Relaxed structures from a DFT study of Ag on Y's site in YOF (R-3m)

They can include metastable forms and reference structures, such as a clean host or a free molecule. Learned potentials proposed many of the starting structures, and made any amorphous part.

A periodic cell (AgF44O44Y43, charge +1, atomic moments summing to 0.8 μB), relaxed in r2SCAN:
132
Lattice="-1.8981 -1.0959 12.5995 -11.3886 2.1917 -6.2998 3.7962 -10.9587 -6.2998" pbc="T T T"
O -7.565 -8.791 -10.259
O -5.681 -7.634 -8.605
O -7.594 -4.34 -8.616
Ag -6.941 -9.149 -8.435
Y -3.701 -8.77 -8.011
Y -5.737 -5.445 -7.998
F -1.874 -9.864 -6.982
F -3.805 -6.595 -7.014
F -7.613 -6.443 -6.959
F -9.472 -3.274 -6.968
F -3.78 -8.778 -5.624
F 0.022 -8.783 -5.613
F -9.527 -5.454 -5.591
F -5.653 -5.472 -5.608
F -1.899 -5.49 -5.617
F -7.592 -2.179 -5.595
F -9.521 1.106 -5.587
F -7.575 -8.77 -5.506
Y 1.887 -9.864 -4.642
Y -7.577 -6.611 -4.607
Y -3.781 -6.57 -4.559
Y -0.001 -6.581 -4.552
Y -5.687 -3.293 -4.551
Y -7.586 -0.006 -4.552
Y -1.901 -9.866 -4.542
Y -5.714 -9.847 -4.547
Y -9.47 -3.316 -4.548
O -5.657 -7.658 -4.001
O -1.881 -7.682 -4.001
O 1.891 -7.727 -3.971
O -7.577 -4.397 -4.009
O -3.783 -4.382 -3.997
O -9.495 -1.114 -3.981
O -5.697 -1.093 -3.989
O -5.697 -9.857 -2.285
O -1.893 -9.88 -2.275
O 1.839 -9.81 -2.341
O -7.575 -6.594 -2.299
O -3.765 -6.573 -2.284
O 0.02 -6.568 -2.278
O -9.465 -3.323 -2.272
O -5.676 -3.292 -2.276
O -1.885 -3.284 -2.292
O -11.41 -0.044 -2.3
O -7.591 0.001 -2.266
O -3.781 -0.004 -2.288
Y -9.475 -7.671 -1.764
Y -1.879 -1.095 -1.767
Y -5.669 -7.662 -1.748
Y -1.877 -7.677 -1.725
Y 1.942 -7.604 -1.668
Y -7.563 -4.422 -1.735
Y -3.776 -4.388 -1.727
Y 0.001 -4.387 -1.748
Y -9.432 -1.183 -1.706
Y -5.669 -1.106 -1.725
F -7.576 -8.765 -0.678
F -3.786 -8.767 -0.678
F 0.029 -8.779 -0.703
F -9.479 -5.519 -0.669
F -5.68 -5.487 -0.679
F -1.887 -5.476 -0.671
F -7.567 -2.205 -0.678
F -3.762 -2.18 -0.664
F 0.008 -2.204 -0.685
F -9.489 1.097 -0.654
F -0.032 -10.937 0.702
F -9.482 -7.739 0.71
F -5.682 -7.667 0.687
F -1.885 -7.673 0.69
F -7.593 -4.398 0.691
F -3.792 -4.378 0.703
F 0.009 -4.397 0.689
F -9.474 -1.09 0.672
F -5.67 -1.085 0.704
F -1.829 -1.073 0.705
Y -3.772 -8.767 1.731
Y 0.002 -8.765 1.74
Y -7.514 -8.718 1.665
Y -9.482 -5.473 1.733
Y -5.688 -5.467 1.746
Y -0.001 -2.291 1.669
Y -11.387 -2.195 1.733
Y -7.592 -2.184 1.741
Y -3.799 -2.199 1.739
Y -1.903 -5.492 1.754
O -5.688 -9.85 2.308
O -1.899 -9.862 2.301
O 1.887 -9.851 2.287
O -7.588 -6.581 2.297
O -3.798 -6.579 2.302
O -0.005 -6.564 2.317
O -9.485 -3.281 2.279
O -5.699 -3.286 2.29
O -1.891 -3.291 2.301
O -11.383 -0.025 2.298
O -7.59 0.005 2.299
O -3.758 0.018 2.322
O -3.773 -8.767 4.013
O 0.005 -8.767 4.014
O -5.709 -5.478 4.019
O -1.91 -5.473 4.03
O -11.39 -2.198 4.009
O -7.598 -2.183 4.015
O -3.832 -2.212 3.994
Y -1.877 -9.863 4.561
Y -3.801 -6.569 4.576
Y -0.008 -6.584 4.577
Y -9.492 -3.257 4.567
Y -5.719 -3.299 4.573
Y -1.951 -3.272 4.603
Y -3.828 -0.061 4.622
Y -11.387 -0.002 4.552
Y -7.599 0.007 4.572
F 0.011 -10.963 5.608
F -1.893 -7.679 5.625
F -7.613 -4.382 5.621
F -3.81 -4.377 5.623
F 0.018 -4.384 5.596
F -9.505 -1.083 5.633
F -5.7 -1.11 5.627
F -2.004 -1.123 5.622
F 0.011 -6.608 7.003
F -5.707 -3.292 6.993
F -1.883 -3.311 6.983
F -7.597 -0.002 6.998
Y -3.793 -4.381 8.035
Y -5.69 -1.1 8.043
Y -1.864 -1.078 7.986
O -1.896 -5.491 8.586
O -3.784 -2.19 8.576
O -1.882 -1.093 10.301

A periodic cell (AgF44O44Y43, charge +3, atomic moments summing to 0.9 μB), relaxed in r2SCAN:
132
Lattice="-1.8981 -1.0959 12.5995 -11.3886 2.1917 -6.2998 3.7962 -10.9587 -6.2998" pbc="T T T"
O -7.541 -8.724 -10.303
O -5.65 -7.631 -8.639
O -7.567 -4.303 -8.624
Ag -6.909 -9.133 -8.484
Y -3.696 -8.762 -8.045
Y -5.732 -5.455 -8.034
F -7.723 -6.551 -7.107
F -1.894 -9.864 -6.975
F -3.804 -6.599 -7.025
F -9.468 -3.266 -6.992
F -5.714 -5.496 -5.679
F 0.046 -8.879 -5.585
F -3.795 -8.77 -5.642
F -1.884 -5.489 -5.645
F -9.541 -5.429 -5.618
F -7.596 -2.16 -5.612
F -9.52 1.109 -5.608
F -7.586 -8.784 -5.519
Y 2.087 -9.719 -4.897
Y -7.577 -6.612 -4.659
Y -5.756 -9.847 -4.574
Y -2.038 -9.779 -4.604
Y 0.013 -6.575 -4.563
Y -3.801 -6.547 -4.602
Y -5.702 -3.291 -4.572
Y -7.594 -0.004 -4.558
Y -9.46 -3.293 -4.543
O -5.657 -7.655 -4.038
O -1.885 -7.663 -4.035
O -7.583 -4.397 -4.041
O -3.807 -4.393 -4.031
O -9.513 -1.089 -3.986
O -5.714 -1.1 -3.977
O 1.968 -7.781 -3.937
O 1.384 -10.58 -2.946
O -7.555 -6.584 -2.35
O -5.704 -9.857 -2.312
O -1.853 -9.929 -2.334
O -3.751 -6.587 -2.319
O 0.02 -6.579 -2.287
O -9.428 -3.286 -2.261
O -5.682 -3.296 -2.296
O -1.899 -3.298 -2.313
O -11.433 -0.006 -2.31
O -7.593 0.009 -2.279
O -3.791 -0.012 -2.268
Y -9.433 -7.653 -1.83
Y -5.663 -7.662 -1.787
Y -1.884 -7.664 -1.766
Y -7.551 -4.424 -1.759
Y -3.785 -4.401 -1.763
Y -0.016 -4.376 -1.753
Y -1.885 -1.116 -1.792
Y 1.956 -7.507 -1.669
Y -9.432 -1.158 -1.705
Y -5.675 -1.113 -1.739
F 0.326 -8.981 -0.909
F -7.553 -8.759 -0.713
F -3.736 -8.785 -0.722
F -9.47 -5.498 -0.702
F -5.666 -5.497 -0.7
F -1.891 -5.499 -0.686
F -3.789 -2.225 -0.668
F -0.053 -2.178 -0.665
F -9.5 1.116 -0.686
F -7.472 -2.12 -0.61
F -9.396 -7.671 0.603
F -5.645 -7.682 0.65
F -1.745 -7.744 0.596
F -7.59 -4.385 0.664
F -3.772 -4.412 0.695
F 0.016 -4.391 0.673
F -9.485 -1.08 0.653
F -0.094 -10.94 0.784
F -1.956 -1.021 0.755
F -5.408 -0.94 0.918
Y -7.458 -8.72 1.627
Y -3.751 -8.786 1.706
Y -5.676 -5.512 1.712
Y -1.861 -5.523 1.744
Y -9.435 -5.419 1.72
Y -3.786 -2.375 1.699
Y -0.002 -2.278 1.668
Y -11.395 -2.193 1.73
Y -7.59 -2.181 1.736
Y 0.025 -8.754 1.771
O 1.898 -9.853 2.247
O -1.9 -9.864 2.307
O -5.665 -9.85 2.286
O -7.578 -6.585 2.266
O -3.752 -6.607 2.26
O 0.023 -6.557 2.33
O -9.473 -3.25 2.274
O -5.703 -3.333 2.252
O -1.875 -3.326 2.297
O -11.392 -0.037 2.294
O -7.615 0.024 2.265
O -3.498 0.153 2.551
O -3.767 -8.767 4.001
O 0.02 -8.759 3.998
O -5.698 -5.511 3.988
O -1.901 -5.485 4.034
O -11.407 -2.192 4.013
O -7.584 -2.175 3.989
O -3.867 -2.205 3.954
Y -1.883 -9.853 4.537
Y -7.641 0.003 4.55
Y -3.786 -6.581 4.558
Y 0.017 -6.572 4.584
Y -5.741 -3.353 4.551
Y -1.946 -3.284 4.6
Y -9.486 -3.228 4.565
Y -11.395 0.002 4.552
Y -3.991 -0.194 4.889
F 0.047 -10.947 5.508
F -1.867 -7.727 5.647
F -7.603 -4.378 5.601
F -3.822 -4.364 5.594
F 0.016 -4.378 5.584
F -9.493 -1.069 5.609
F -5.793 -1.166 5.68
F -2.076 -1.133 5.673
F 0.025 -6.63 7.022
F -5.711 -3.304 6.992
F -1.889 -3.332 6.976
F -7.6 -0.003 6.992
Y -3.802 -4.392 8.012
Y -1.857 -1.102 8.003
Y -5.727 -1.124 8.093
O -1.899 -5.51 8.579
O -3.796 -2.203 8.572
O -1.881 -1.097 10.29

A periodic cell (AgF22O22Y21), relaxed in r2SCAN with forces of up to 0.13 eV/Å left:
66
Lattice="7.5924 -6.5752 0 -7.5924 -2.1917 6.2998 -1.8981 -7.6711 -6.2998" pbc="T T T"
F -0.104 -8.73 -5.55
Y 3.756 -13.138 -4.534
Y -1.888 -9.932 -4.521
Y 1.915 -9.876 -4.546
O 0.028 -10.962 -3.973
O 3.812 -10.99 -3.994
O 1.908 -7.679 -4.018
O -1.899 -7.684 -3.816
O -0.019 -13.181 -2.295
O -1.899 -9.937 -2.257
O 1.954 -9.873 -2.3
O 5.695 -9.804 -2.336
O -3.814 -6.573 -2.251
O 0.046 -6.573 -2.266
Ag -1.907 -7.677 -1.869
Y -3.826 -10.969 -1.711
Y 0.034 -10.965 -1.704
Y 3.841 -10.95 -1.711
Y -5.703 -7.712 -1.708
Y 1.911 -7.695 -1.712
Y 5.698 -7.647 -1.75
Y -0.014 -4.374 -1.715
F -1.901 -12.119 -0.662
F 1.896 -12.069 -0.694
F -7.571 -8.784 -0.671
F 1.904 -5.464 -0.683
F -0.002 -2.222 -0.679
F -5.741 -12.044 -0.643
F -4.032 -8.909 -0.605
F 0.212 -8.9 -0.61
F 3.85 -8.755 -0.644
F -1.875 -5.211 -0.605
F -1.912 -7.668 0.29
F -1.891 -14.375 0.731
F -3.778 -11.036 0.717
F -0.012 -11.039 0.714
F -5.745 -7.635 0.735
F 1.951 -7.629 0.712
F 5.801 -7.618 0.739
F -3.857 -4.377 0.717
F 3.799 -4.397 0.714
F 0.069 -4.366 0.751
Y -1.895 -12.056 1.733
Y -3.801 -8.779 1.69
Y 0.005 -8.77 1.682
Y 3.787 -8.777 1.742
Y -5.699 -5.482 1.741
Y -1.909 -5.475 1.699
Y -7.547 -8.749 1.771
Y 1.899 -5.492 1.754
O -1.894 -9.808 2.242
O 1.864 -9.857 2.282
O -7.606 -6.59 2.326
O -3.761 -6.608 2.257
O -0.049 -6.603 2.26
O 3.811 -6.581 2.32
O -1.902 -3.3 2.286
O -3.797 -8.777 4.004
O -0.004 -8.766 4.016
O -5.681 -5.483 3.991
O -1.917 -5.482 4.011
O -3.831 -2.23 3.975
Y -3.799 -6.59 4.551
Y -0.018 -6.584 4.56
Y -5.718 -3.294 4.565
F -1.923 -7.661 5.623

A periodic cell (AgF22O22Y21, charge +2), relaxed in r2SCAN with forces of up to 0.23 eV/Å left:
66
Lattice="7.5924 -6.5752 0 -7.5924 -2.1917 6.2998 -1.8981 -7.6711 -6.2998" pbc="T T T"
F -0.096 -8.729 -5.499
Y 3.651 -13.065 -4.787
Y -1.949 -9.968 -4.601
Y 1.85 -9.814 -4.523
O -1.982 -7.638 -4.206
O -0.038 -10.975 -3.98
O 1.883 -7.586 -4.007
O 1.972 -14.159 -3.884
O 3.749 -11.051 -3.896
O -2.64 -7.298 -2.962
O 1.866 -9.782 -2.265
O 5.689 -9.772 -2.311
O -0.036 -13.183 -2.236
O -1.911 -9.898 -2.239
O -0.028 -6.555 -2.229
Y 5.695 -7.618 -1.762
Y 0.04 -11.03 -1.735
Y -3.866 -10.949 -1.687
Y 3.829 -10.745 -1.664
Ag -1.365 -8.005 -1.703
Y -5.828 -7.816 -1.66
Y 1.966 -7.594 -1.729
Y -0.086 -4.359 -1.682
F 2.328 -12.294 -1.145
F -1.939 -12.021 -0.679
F -3.972 -8.767 -0.654
F 3.786 -8.699 -0.691
F 1.884 -5.473 -0.683
F -2.038 -5.323 -0.666
F -5.771 -12.013 -0.63
F -7.617 -8.796 -0.635
F 0.09 -8.824 -0.568
F -0.044 -2.182 -0.636
F 0.148 -11.137 0.56
F -1.937 -14.213 0.672
F 1.949 -7.617 0.747
F 5.628 -7.642 0.669
F -5.805 -7.541 0.677
F -0.014 -4.391 0.697
F -3.946 -4.3 0.703
F 3.737 -4.345 0.673
F -3.833 -11.014 0.752
F -1.891 -7.641 0.764
Y -1.917 -12.061 1.735
Y -7.543 -8.678 1.713
Y -3.753 -8.73 1.683
Y -1.951 -5.494 1.71
Y 3.767 -8.754 1.775
Y -0.014 -8.704 1.796
Y 1.879 -5.483 1.771
Y -5.724 -5.446 1.816
O -1.862 -9.872 2.238
O 1.83 -9.835 2.339
O -3.846 -6.548 2.286
O -0.02 -6.524 2.318
O -1.921 -3.28 2.304
O -7.635 -6.581 2.36
O -3.774 -8.733 3.976
O -5.758 -5.465 4.039
O -1.964 -5.446 4.019
O -3.87 -2.245 3.999
O -0.037 -8.712 4.055
Y -3.856 -6.536 4.539
Y -0.071 -6.518 4.571
Y -5.764 -3.298 4.598
F -1.963 -7.618 5.594

A periodic cell (AgF22O22Y21, charge +3, net moment 1 μB), relaxed in HSE06 with forces of up to 0.24 eV/Å left:
66
Lattice="7.5924 -6.5752 0 -7.5924 -2.1917 6.2998 -1.8981 -7.6711 -6.2998" pbc="T T T"
F -0.031 -8.759 -5.525
Y 3.971 -12.973 -4.881
Y -1.949 -9.884 -4.592
Y 1.888 -9.83 -4.529
O -0.035 -10.942 -3.984
O 1.926 -7.64 -3.977
O 3.832 -11.064 -3.89
O -1.851 -7.618 -3.901
O 2.232 -14.098 -3.74
O -4.331 -7.318 -2.95
O 0.046 -13.226 -2.357
O -1.914 -9.856 -2.277
O 1.894 -9.816 -2.267
O 5.679 -9.76 -2.31
O 0.038 -6.532 -2.253
Ag -1.185 -8.048 -2.115
Y 5.723 -7.608 -1.773
Y 0.075 -11.057 -1.748
Y -3.856 -10.949 -1.709
Y 3.833 -10.782 -1.673
Y 2.018 -7.618 -1.732
Y -0.098 -4.337 -1.709
Y -5.902 -7.87 -1.412
F 2.17 -12.239 -0.976
F -1.883 -12.034 -0.79
F 3.813 -8.74 -0.652
F 1.867 -5.47 -0.687
F -2.044 -5.368 -0.743
F -5.734 -12.054 -0.647
F -4.032 -8.859 -0.571
F -7.679 -8.836 -0.59
F 0.073 -8.702 -0.612
F -0.057 -2.132 -0.648
F -1.837 -14.186 0.633
F 0.093 -11.067 0.577
F -3.783 -11.075 0.749
F 3.816 -4.466 0.75
F -3.9 -4.355 0.715
F -0.035 -4.336 0.674
F -1.921 -7.653 0.803
F -5.803 -7.594 0.771
F 5.674 -7.538 0.76
F 2.168 -7.501 0.91
Y -1.876 -12.013 1.745
Y -3.726 -8.738 1.719
Y -0.03 -8.709 1.747
Y -1.977 -5.517 1.684
Y 1.748 -5.365 1.664
Y 3.758 -8.928 1.755
Y -7.515 -8.726 1.769
Y -5.749 -5.469 1.821
O -0.027 -6.502 2.247
O -1.848 -9.86 2.269
O 1.837 -9.87 2.301
O -3.865 -6.556 2.307
O -1.913 -3.275 2.299
O -7.641 -6.575 2.357
O -3.753 -8.738 4.01
O -0.008 -8.701 3.987
O -5.764 -5.464 4.041
O -1.956 -5.446 3.971
O -3.889 -2.205 3.975
Y -3.841 -6.532 4.53
Y -0.05 -6.505 4.463
Y -5.771 -3.307 4.572
F -1.874 -7.59 5.53

A periodic cell (AgF22O22Y21, charge +2), relaxed in HSE06 with forces of up to 0.36 eV/Å left:
66
Lattice="7.5924 -6.5752 0 -7.5924 -2.1917 6.2998 -1.8981 -7.6711 -6.2998" pbc="T T T"
F -0.031 -8.757 -5.531
Y 3.871 -13.039 -4.802
Y -1.943 -9.888 -4.59
Y 1.89 -9.83 -4.515
O 1.975 -14.236 -3.972
O -0.017 -10.948 -3.969
O 1.923 -7.622 -3.986
O 3.817 -11.07 -3.857
O -1.826 -7.601 -3.904
O -4.411 -7.615 -3.121
O 0.006 -13.179 -2.284
O -1.907 -9.854 -2.287
O 5.694 -9.761 -2.298
O 0.035 -6.528 -2.255
O 1.901 -9.788 -2.249
Ag -1.192 -8.041 -2.123
Y 5.729 -7.604 -1.766
Y 0.069 -11.03 -1.728
Y -3.86 -10.919 -1.707
Y 3.84 -10.763 -1.65
Y 2.011 -7.601 -1.718
Y -0.074 -4.337 -1.7
Y -5.855 -7.824 -1.516
F 2.185 -12.205 -0.981
F -1.899 -12.012 -0.725
F 3.834 -8.709 -0.65
F 1.896 -5.456 -0.675
F -2.029 -5.359 -0.725
F -0.017 -2.171 -0.665
F -5.728 -12.039 -0.64
F -7.654 -8.809 -0.609
F -3.997 -8.833 -0.579
F 0.023 -8.741 -0.619
F 0.113 -11.061 0.592
F -1.882 -14.222 0.674
F -5.784 -7.57 0.728
F 5.771 -7.579 0.681
F -0.008 -4.351 0.697
F 3.812 -4.377 0.725
F -3.889 -4.33 0.722
F -3.794 -11.063 0.768
F -1.901 -7.633 0.813
F 2.004 -7.585 0.779
Y -7.509 -8.705 1.744
Y -3.724 -8.729 1.714
Y -1.948 -5.498 1.705
Y 1.832 -5.409 1.739
Y -1.886 -12.03 1.758
Y 3.776 -8.836 1.79
Y -0.013 -8.696 1.756
Y -5.723 -5.45 1.815
O -1.848 -9.863 2.265
O 1.845 -9.849 2.314
O -3.843 -6.547 2.308
O -0.003 -6.5 2.291
O -1.908 -3.268 2.299
O -7.627 -6.566 2.352
O -3.751 -8.733 4.003
O -0.011 -8.698 4.008
O -5.743 -5.465 4.031
O -1.942 -5.432 3.994
O -3.896 -2.242 4.015
Y -3.826 -6.523 4.543
Y -0.05 -6.504 4.516
Y -5.758 -3.303 4.579
F -1.903 -7.598 5.561

A periodic cell (AgF22O22Y21, charge +1, net moment 1 μB), relaxed in HSE06 with forces of up to 0.10 eV/Å left:
66
Lattice="7.5924 -6.5752 0 -7.5924 -2.1917 6.2998 -1.8981 -7.6711 -6.2998" pbc="T T T"
F -0.034 -8.774 -5.59
Y 3.78 -13.15 -4.649
Y -1.9 -9.971 -4.626
Y 1.901 -9.86 -4.534
O 0.019 -10.981 -3.974
O 1.915 -7.652 -4.018
O 3.768 -11.028 -3.949
O -1.859 -7.706 -3.947
O 0.03 -13.192 -2.286
O -1.901 -9.906 -2.314
O 1.918 -9.826 -2.261
O 5.691 -9.821 -2.327
O 0.013 -6.56 -2.325
O -3.84 -6.518 -2.331
Ag -1.199 -8.087 -2.173
Y 2.009 -7.642 -1.754
Y 5.711 -7.64 -1.778
Y 0.079 -11.053 -1.721
Y -3.842 -10.961 -1.729
Y 3.857 -10.876 -1.674
Y -5.715 -7.764 -1.71
Y -0.048 -4.366 -1.735
F -1.878 -12.07 -0.717
F 1.937 -12.076 -0.727
F -5.715 -12.044 -0.678
F -7.583 -8.787 -0.684
F -3.92 -8.828 -0.671
F -0.005 -8.762 -0.664
F 3.852 -8.72 -0.681
F 1.898 -5.498 -0.731
F -0.02 -2.208 -0.697
F -1.917 -5.312 -0.645
F -1.899 -14.309 0.701
F -3.784 -11.035 0.709
F 0.01 -10.975 0.663
F 1.923 -7.668 0.676
F -5.726 -7.64 0.688
F 5.775 -7.637 0.708
F 0.063 -4.384 0.688
F 3.797 -4.393 0.681
F -3.85 -4.336 0.703
F -1.889 -7.658 0.813
Y -1.901 -12.057 1.736
Y -7.512 -8.723 1.667
Y -3.742 -8.738 1.676
Y -0.021 -8.739 1.743
Y -5.71 -5.456 1.75
Y -1.911 -5.516 1.705
Y 1.919 -5.501 1.744
Y 3.791 -8.78 1.752
O -1.883 -9.882 2.277
O 1.876 -9.848 2.297
O -7.604 -6.587 2.295
O -3.83 -6.552 2.284
O 3.844 -6.567 2.319
O 0.025 -6.549 2.303
O -1.887 -3.295 2.284
O -3.761 -8.747 3.971
O -0.009 -8.747 4.005
O -5.726 -5.474 4.004
O -1.916 -5.477 3.999
O -3.828 -2.228 3.981
Y -3.815 -6.555 4.527
Y -0.018 -6.558 4.532
Y -5.72 -3.303 4.544
F -1.909 -7.659 5.611

A periodic cell (AgF22O22Y21), relaxed in HSE06 with forces of up to 0.15 eV/Å left:
66
Lattice="7.5924 -6.5752 0 -7.5924 -2.1917 6.2998 -1.8981 -7.6711 -6.2998" pbc="T T T"
F -0.022 -8.773 -5.607
Y -1.904 -9.965 -4.628
Y 3.745 -13.124 -4.508
Y 1.909 -9.858 -4.541
O 0.008 -10.967 -3.977
O 3.801 -10.93 -4.02
O -1.833 -7.705 -3.975
O 1.91 -7.657 -4.015
O -3.936 -6.497 -2.365
O 0.027 -13.174 -2.289
O -1.917 -9.896 -2.32
O 1.907 -9.849 -2.271
O 5.699 -9.838 -2.319
O 0.015 -6.553 -2.331
Ag -1.244 -8.054 -2.164
Y -5.623 -7.689 -1.755
Y -3.847 -10.95 -1.728
Y 0.068 -11.044 -1.727
Y 3.835 -11.016 -1.735
Y 2.003 -7.67 -1.748
Y 5.696 -7.656 -1.748
Y -0.051 -4.36 -1.732
F -1.878 -12.065 -0.713
F -5.706 -12.044 -0.673
F 1.877 -12.041 -0.653
F -7.578 -8.78 -0.685
F -0.034 -8.759 -0.663
F 3.838 -8.727 -0.674
F 1.898 -5.506 -0.726
F -0.016 -2.205 -0.688
F -3.929 -8.861 -0.639
F -1.881 -5.309 -0.62
F -1.89 -14.308 0.713
F -3.777 -10.997 0.692
F -0.015 -10.945 0.682
F 1.873 -7.69 0.656
F -5.709 -7.633 0.693
F 5.776 -7.639 0.724
F -3.843 -4.365 0.706
F 0.074 -4.386 0.693
F 3.782 -4.382 0.704
F -1.898 -7.659 0.819
Y -1.908 -12.041 1.744
Y 3.788 -8.789 1.733
Y -7.509 -8.711 1.653
Y -3.754 -8.741 1.682
Y -1.915 -5.511 1.712
Y 1.912 -5.504 1.75
Y -0.032 -8.743 1.757
Y -5.703 -5.455 1.757
O -1.898 -9.868 2.301
O 1.869 -9.849 2.3
O -7.592 -6.579 2.295
O -3.826 -6.557 2.306
O 0.015 -6.555 2.316
O 3.778 -6.621 2.256
O -1.882 -3.302 2.277
O -3.775 -8.758 3.985
O -0.01 -8.755 4.017
O -5.716 -5.466 4.021
O -1.912 -5.476 4.008
O -3.811 -2.227 3.97
Y -5.703 -3.281 4.545
Y -3.803 -6.566 4.551
Y -0.013 -6.565 4.557
F -1.916 -7.658 5.609

A periodic cell (AgF22O22Y21, charge -1, net moment 1 μB), relaxed in HSE06:
66
Lattice="7.5924 -6.5752 0 -7.5924 -2.1917 6.2998 -1.8981 -7.6711 -6.2998" pbc="T T T"
F -0.01 -8.771 -5.601
Y 1.915 -9.859 -4.558
Y 3.759 -13.132 -4.538
Y -1.893 -9.924 -4.541
O -1.893 -7.679 -4.056
O 0.033 -10.962 -4.001
O 3.811 -10.962 -4.009
O 1.922 -7.675 -4.028
O 0.003 -13.156 -2.288
O -1.899 -9.969 -2.327
O -5.718 -9.88 -2.327
O 1.926 -9.863 -2.321
O 5.691 -9.835 -2.318
O -3.871 -6.534 -2.316
O 0.092 -6.531 -2.323
Ag -1.9 -7.685 -1.958
Y 3.815 -10.973 -1.737
Y -3.798 -10.949 -1.747
Y 0.011 -10.939 -1.734
Y -5.673 -7.68 -1.735
Y 1.889 -7.676 -1.743
Y 5.688 -7.661 -1.749
Y -0.021 -4.399 -1.734
F -5.704 -12.052 -0.69
F -1.901 -12.085 -0.682
F 1.882 -12.036 -0.673
F -7.586 -8.779 -0.685
F 3.803 -8.766 -0.682
F 1.921 -5.457 -0.67
F -0.012 -2.189 -0.682
F -3.965 -8.864 -0.617
F 0.157 -8.856 -0.619
F -1.894 -5.288 -0.611
F -1.888 -14.272 0.698
F -3.778 -11.009 0.699
F -0.029 -10.998 0.711
F -1.906 -7.66 0.706
F 5.699 -7.663 0.699
F -5.735 -7.629 0.716
F 1.929 -7.634 0.706
F -3.855 -4.372 0.716
F 0.051 -4.371 0.723
F 3.812 -4.381 0.698
Y -1.9 -12.053 1.739
Y -3.777 -8.754 1.708
Y 3.782 -8.772 1.736
Y -0.026 -8.747 1.705
Y -5.717 -5.464 1.75
Y -1.912 -5.501 1.714
Y -7.544 -8.741 1.761
Y 1.907 -5.482 1.759
O -1.903 -9.852 2.289
O 1.863 -9.85 2.291
O -7.608 -6.566 2.307
O -3.815 -6.569 2.297
O 0.002 -6.566 2.298
O 3.795 -6.583 2.298
O -1.917 -3.301 2.274
O -3.793 -8.76 4.002
O -0.014 -8.756 4.006
O -5.705 -5.468 4.006
O -1.907 -5.486 4
Y -3.806 -6.573 4.548
Y -5.714 -3.279 4.55
Y -0.004 -6.567 4.557
F -1.904 -7.665 5.618

A periodic cell (AgF22O22Y21, charge -2), relaxed in HSE06 with forces of up to 0.10 eV/Å left:
66
Lattice="7.5924 -6.5752 0 -7.5924 -2.1917 6.2998 -1.8981 -7.6711 -6.2998" pbc="T T T"
F 0.086 -8.824 -5.656
Y 1.929 -9.872 -4.565
Y 3.815 -13.168 -4.53
Y -1.889 -9.864 -4.547
O -1.888 -7.683 -4.316
O 0.048 -10.96 -4.011
O 3.829 -10.963 -4.007
O 1.924 -7.692 -4.027
O -1.897 -10.026 -2.352
O 0.01 -13.15 -2.284
O -5.723 -9.884 -2.326
O 1.921 -9.874 -2.33
O 5.689 -9.836 -2.306
O -3.937 -6.501 -2.32
O 0.153 -6.493 -2.328
Ag -1.897 -7.674 -1.874
Y -3.781 -10.941 -1.759
Y 3.805 -10.983 -1.738
Y -0.003 -10.931 -1.745
Y -5.668 -7.676 -1.735
Y 1.88 -7.681 -1.75
Y 5.683 -7.667 -1.736
Y -0.023 -4.406 -1.727
F -5.663 -12.08 -0.719
F -1.898 -12.066 -0.687
F -7.596 -8.782 -0.69
F 3.764 -8.784 -0.7
F -0.014 -2.174 -0.685
F 1.855 -12.027 -0.641
F -3.979 -8.869 -0.595
F 0.168 -8.863 -0.6
F 1.947 -5.447 -0.644
F -1.897 -5.276 -0.586
F -1.883 -14.18 0.662
F -3.773 -11.01 0.698
F -0.043 -10.986 0.728
F 5.607 -7.708 0.653
F -5.743 -7.63 0.727
F 1.922 -7.634 0.713
F -3.867 -4.378 0.722
F 0.057 -4.366 0.723
F 3.838 -4.385 0.7
F -1.909 -7.655 0.837
Y -1.901 -12.051 1.742
Y -3.79 -8.753 1.719
Y 3.774 -8.775 1.732
Y -0.033 -8.744 1.716
Y -1.904 -5.491 1.722
Y -7.596 -8.774 1.767
Y -5.73 -5.472 1.755
Y 1.92 -5.473 1.758
O -1.913 -9.859 2.307
O 1.855 -9.857 2.299
O -7.619 -6.559 2.313
O -3.828 -6.558 2.315
O 0.023 -6.555 2.307
O 3.792 -6.596 2.298
O -1.93 -3.294 2.268
O -3.798 -8.759 4.009
O -0.015 -8.755 4.004
O -5.708 -5.47 4.019
O -1.892 -5.49 3.994
Y -3.801 -6.571 4.558
Y 0.005 -6.561 4.567
Y -5.711 -3.28 4.562
F -1.893 -7.666 5.609
